GW (G0W0@r2SCAN) gives tetragonal Ba(OH)Br·2H$_{2}$O (space group P4/nmm, No. 129) a calculated VBM–CBM gap of 7.96 eV.

HSE06 predicts that Ba2OSe (space group Pnma) has a calculated VBM–CBM gap of 2.98 eV.

r2SCAN predicts that orthorhombic PuNp$_{2}$S$_{6}$ (space group Immm, No. 71) has a calculated VBM–CBM gap of 0.20 eV.

HSE06 predicts that monoclinic NiTl$_{2}$I$_{6}$ (space group C2/m, No. 12) has a calculated VBM–CBM gap of 0.00 eV.

r2SCAN predicts that orthorhombic Ir$_{4}$RhMo (space group Cmmm, No. 65) has a calculated VBM–CBM gap of 0.00 eV.

HSE06 gives orthorhombic BiAgKRb (space group Amm2, No. 38) a calculated VBM–CBM gap of 1.31 eV.

In the lab, BiB3O6 (C2) shows a band gap of 4.55 eV (single crystal). r2SCAN gives gamma-BiB3O6 (space group P21/c) a calculated VBM–CBM gap of 4.03 eV.

HSE06 gives orthorhombic PdCaAs (space group Pnma, No. 62) a calculated VBM–CBM gap of 0.46 eV.

HSE06 gives orthorhombic PuAuRbSe$_{3}$ (space group Cmcm, No. 63) a calculated VBM–CBM gap of 0.53 eV.

HSE06 predicts that trigonal PbKAsF$_{6}$ (space group P3, No. 143) has a calculated VBM–CBM gap of 5.95 eV.

HSE06 gives triclinic C$_{28}$H$_{8}$F$_{10}$S$_{4}$ (space group P-1, No. 2) a calculated VBM–CBM gap of 1.86 eV.

r2SCAN gives Sr2ZnPN (space group P21/m) a calculated VBM–CBM gap of 1.20 eV.

HSE06 predicts that tetragonal MnMg$_{30}$CuO$_{32}$ (space group P4/mmm, No. 123) has a calculated VBM–CBM gap of 2.20 eV.

HSE06 predicts that AgPdRhO4 (space group Imma) has a calculated VBM–CBM gap of 1.21 eV.

HSE06 gives orthorhombic NaKRb$_{2}$Cl$_{4}$ (space group Imma, No. 74) a calculated VBM–CBM gap of 6.28 eV.

r2SCAN+rVV10 predicts that monoclinic C$_{16}$H$_{14}$N$_{8}$S$_{2}$ (space group P2$_{1}$/c, No. 14) has a calculated VBM–CBM gap of 3.62 eV.